Computed values

Within r2SCAN+D3(BJ), stibnite (Sb2S3) is found to have a volume of 24.5 Å³/atom. When it is measured, the volume is 24.41 Å³/atom (diffraction).

Within DFT (PBEsol), Ga2Al4N3As3 in Cm, monoclinic is found to have an energy of formation of -0.46 eV/atom.

CsCl-type PdAl (-0.5% uniaxial strain parallel to [111]) was studied in MACE-MPA-0 (machine-learned potential), where its volume equals 14.3 Å³/atom.

TlLiIrCl6 in P312, trigonal was studied in rev-vdW-DF2, where its density of states within about 0.2 eV of the Fermi level equals 0.647 states/eV per atom.

Within DFT (PBEsol), CaNiCl4 in I4/mcm, tetragonal is found to have a volume of 21.3 Å³/atom.

ordered Mg0.25Hg0.25Zn0.5Te0.25Se0.75 in Cm, monoclinic was studied in HSE06 hybrid DFT, where its lattice constant a equals 8.397 Å, its lattice constant b equals 8.453 Å, its lattice constant c equals 7.360 Å, its density equals 5.571 g/cm³, its mean distance to the nearest neighbour equals 2.541 Å and its β of the conventional cell equals 124.7 °.

PdInF6 in P21/c, monoclinic was studied in DFT (PBEsol), where its density of states within about 0.4 eV of the Fermi level equals 0.251 states/eV per atom and its energy relative to the P-1 order equals -56.99 meV/atom.

Within DFT (PBEsol), SrCu2AsF8 in P-1, triclinic is found to have a volume of 13.8 Å³/atom.

Within DFT (PBEsol), SrTa2O6 in P-31m is found to have a calculated band gap of 4.34 eV. In the lab, SrTa2O6 (phase not stated) shows a band gap of 4.4 eV (powder).

Within DFT-LDA, Mn2CoIn in F-43m, cubic (remark: doubtful) is found to have a net moment of 0.50 μB/atom. In the lab, it shows a saturation moment per atom of 0.475 μB (polycrystal, 5 K, SQUID).

Within r2SCAN meta-GGA, CrPt4Ni3 in I4/mmm, tetragonal (-2.4% uniaxial strain parallel to [001]) (remark: doubtful) is found to have a volume of 13.3 Å³/atom.

ordered Hf0.5Zr0.5Se1.75Te0.25 in Cm, monoclinic (+2% uniaxial strain parallel to [001]) was studied in HSE06+D3(BJ), where its calculated band gap equals 0.37 eV.